Simulation summary

compound & symmetry & system & experiment & functional & remark & result \\
\hline
ScTaO$_{2}$ & Pnnm, No. 58 & - & - & GGA-PBE & - & calculated band gap E$_{g}$ 0.00 eV \\
perovskite lanthanum titanium trioxide & Pnma, No. 62 & -0.75% biaxial strain in the (001) plane & - & GGA-PBEsol & - & E$_{strain}$ 1.119 meV per atom; mean in-plane stress σ$_{∥}$ (positive = tensile) -1.880 GPa \\
C11b moly disilicide & - & - & - & LAK & - & calculated band gap E$_{g}$ 0.00 eV \\
cubic barium dichloride & Fm$\bar{3}$m, No. 225 & - & - & PBE+D3(BJ) & - & relative total energy (Pnma phase taken as zero) 3.38 meV per atom \\
In$_{2}$Ga$_{2}$Al$_{3}$As$_{7}$ & I$\bar{4}$m2, No. 119 & on the lattice of In2Ga2Al3P7 & - & r²SCAN & doubtful & conduction-band effective mass 0.32 mₑ \\
IrCu & P4/mmm, No. 123 & - & - & PET-OMat-S (machine-learned potential) & - & cell volume per atom 13.4 A^3/atom \\
face-centered cubic copper & - & - & volume = 11.81 Å³/atom (diffraction) & r²SCAN & - & cell volume per atom 11.4 A^3/atom \\
ordered Mo$_{0.5}$W$_{0.5}$B$_{4}$ & C2/m, No. 12 & - & - & rev-vdW-DF2 & - & D(E) averaged from about 0.2 eV below to about 0.2 eV above E$_{F}$ 0.095 states/eV per atom \\
Sn$_{2}$Ge$_{5}$C & P3m1, No. 156 & - & - & MACE-MPA-0 (machine-learned potential) & - & lowest q = 0 optical phonon frequency ν$_{opt}$ (minus sign if imaginary) 44.26 1/cm \\
SbNbS4 & P-6m2 & - & - & MS2 & - & D(E) averaged from about 0.2 eV below to about 0.2 eV above E$_{F}$ 0.629 states/eV per atom \\
GaAl$_{2}$As$_{3}$ & P3m1, No. 156 & - & - & GGA-PBEsol & - & cell volume per atom 22.9 A^3/atom \\
Nb$_{2}$CN & R$\bar{3}$m, No. 166 & +1.6% uniaxial strain along [0001], other dimensions held & - & WC & - & D(E) averaged from about 0.2 eV below to about 0.2 eV above E$_{F}$ 0.314 states/eV per atom; avg. Fermi velocity v$_{F}$ 7.166 10⁵ m/s \\
KCo$_{2}$In$_{9}$ & P6/mmm, No. 191 & -1.5% biaxial strain in the (10-10) plane & unstrained KCo2In9 (P6/mmm): volume = 23.63 Å³/atom (293 K, diffraction) & GGA-PBEsol & - & cell volume per atom 22.4 A^3/atom \\
Sc$_{5}$In$_{2}$N$_{7}$ & I4/mmm, No. 139 & -1% biaxial strain in the (110) plane & - & GGA-PBE & doubtful: the gap is so narrow that the bands may be inverted & directionally averaged hole effective mass (harmonic mean) 0.387 mₑ \\
Ti8N5 & P-4m2 & - & - & r²SCAN & - & D(E) averaged from about 0.4 eV below to about 0.4 eV above E$_{F}$ 0.548 states/eV per atom \\
AlTiGeN & P$\bar{6}$m2, No. 187 & - & - & DFT-LDA & doubtful & D(E) averaged from about 0.2 eV below to about 0.2 eV above E$_{F}$ 0.322 states/eV per atom \\